Simulation summary

Q: What does r²SCAN give for Cu<sub>2</sub>HgGeSe<sub>3</sub>S in Cm?
A: The elastic modulus c<sub>11</sub> is 106 GPa, the elastic modulus c<sub>12</sub> is 35.1 GPa, the elastic modulus c<sub>13</sub> is 56.1 GPa, the elastic modulus c<sub>22</sub> is 113 GPa, the elastic modulus c<sub>23</sub> is 55.4 GPa and the elastic modulus c<sub>33</sub> is 82.8 GPa.

Task: estimate the r²SCAN result for Zn<sub>4</sub>Ga<sub>4</sub>Al<sub>3</sub> in P-1.
Answer: ΔE<sub>f</sub> 0.1 eV per atom

Q: What does r²SCAN+U give for Li<sub>2</sub>FeScO<sub>4</sub> in Imma?
A: The E_above_hull is 47 meV atom⁻¹ and the mass per unit volume is 3.84 g/cm³.

Q: What does r²SCAN give for TiRhGe in Ima2?
A: The mean atomic volume is 15 Å3/atom.

Task: estimate the r²SCAN+rVV10 result for K2SmBiSe4 in P2/m (remark: 4f levels left out).
Answer: E_above_hull 0.0 meV atom⁻¹, mass per unit volume 5.25 g/cm³ and spin-orbit-corrected formation energy per atom -1.453 eV per atom

Task: estimate the HSE result for SrCoRuO<sub>6</sub> in P312.
Answer: computed bandgap energy 1.1 eV

Task: estimate the r²SCAN result for GaO in P4<sub>1</sub>2<sub>1</sub>2.
Answer: distance between the nearest gallium and oxygen atoms 1.86 Å

Q: What does r²SCAN give for Ca<sub>2</sub>MgRh<sub>4</sub>Ga<sub>3</sub> in P-4m2?
A: The ΔE<sub>f</sub> is -0.7 eV per atom.

Task: estimate the r²SCAN result for DyIrGe2 in Immm.
Answer: ε<sub>1</sub> at 633 nm 7.9 and dielectric loss factor ε″ at 633 nm wavelength 14

Task: estimate the r²SCAN+rVV10 result for SrCrC in P4/nmm.
Answer: Sr 4d contribution to N(E<sub>F</sub>) in states per eV per Sr atom 0.31, Cr 3d contribution to N(E<sub>F</sub>) in states per eV per Cr atom 0.70 and C 2p contribution to N(E<sub>F</sub>) in states per eV per C atom 0.093

Q: What does r²SCAN give for Rh<sub>3</sub>Zn<sub>2</sub>Al in Cmmm?
A: The rhodium 4d occupation number per atom is 8.6, the occupied Rh 4d band center relative to the Fermi level is -2.26 eV, the zinc 3d occupation number per atom is 10, the occupied Zn 3d band center relative to the Fermi level is -6.84 eV, the aluminum 3p occupation number per atom is 2.2 and the occupied Al 3p band center relative to the Fermi level is -3.88 eV.

Q: What does r²SCAN give for TiMnFeGe in F-43m?
A: The ε<sub>1</sub> at 633 nm is 6.9 and the dielectric loss factor ε″ at 633 nm wavelength is 28.

Task: estimate the r²SCAN+rVV10 result for PbGa<sub>2</sub>Se<sub>2</sub>S<sub>2</sub> in Cccm.
Answer: selenium electric field gradient (V<sub>zz</sub>) -13.7 ×10²¹ V/m², electric field gradient asymmetry η at the selenium nucleus 0.75, sulfur electric field gradient (V<sub>zz</sub>) -6.81 ×10²¹ V/m², electric field gradient asymmetry η at the sulfur nucleus 0.84, S quadrupolar coupling magnitude 11.4 MHz and highest nuclear quadrupole resonance frequency of sulfur 6.35 MHz

Q: What does r²SCAN give for Hf<sub>2</sub>ZrRh<sub>4</sub>Si<sub>4</sub> in Immm?
A: The computed bandgap energy is 0.0 eV.

Task: estimate the HSE result for Na<sub>3</sub>Mn<sub>2</sub>Br<sub>8</sub> in C2/m.
Answer: computed bandgap energy 0.0 eV

Q: What does r²SCAN give for YCo<sub>4</sub>Ga in P6/mmm?
A: The magnetization M is 0.0 μB per atom.
In the lab, YCo4Ga (alloy, P6/mmm) shows a saturation moment per atom of 0.7167 μB (4 K, magnetisation to 9 T).